DFT results

compound  symmetry  system  functional  calculated E_g [eV]  experiment
Ti2C  P-3m1  -  HSE06 hybrid DFT  0.00  -
Ca3Lu4O9  R32  -  HISS+SOC  5.86  -
ZnN2F2  #12  -  r2SCANh  6.62  -
NiAg2Cu3  #10  -  HISS  0.00  -
Ga5PAs4  I-4  -  evGW0@PBEsol  1.64  GaP0.2As0.8 (alloy, F-43m): band gap = 1.67 eV (polycrystal, 1e+17 carriers per cm³, 300 K, direct, electroreflectance)
V4GaAlN2  #187  -  HSE06 hybrid DFT  0.00  -
Pt3Pd  #139  (001) plane strained biaxially by +3%  r2SCAN+SOC  0.00  -
HgMoO4  C2/c  +1.6% uniaxial strain along [100]  HSE06 hybrid DFT  3.43  -
TiAuGa2  #123  -  HSE06 hybrid DFT  0.00  -
SrAuZnGa  R3m  -  WC  0.00  -
In3Tl3AlAs7  #160  -  r2SCAN meta-GGA  0.00  -
Ta2Sn2S7Se  P3m1  -0.75% uniaxial strain along [11-20]  MVS  0.00  -
ordered In0.5Al0.5P  #115  (001) plane strained biaxially by +2%  GW (G₀W₀@r2SCAN)  2.45  In0.5Al0.5P (alloy, F-43m): smallest direct gap = 2.69 eV (film, 5 K)
SrO2  #205  -  DD-PBE0  6.92  -
SnGeSi4  #156  -  GW (G₀W₀@r2SCAN)  0.73  -
Ti2AgAl3  #65  -  HSE06 hybrid DFT  0.00  -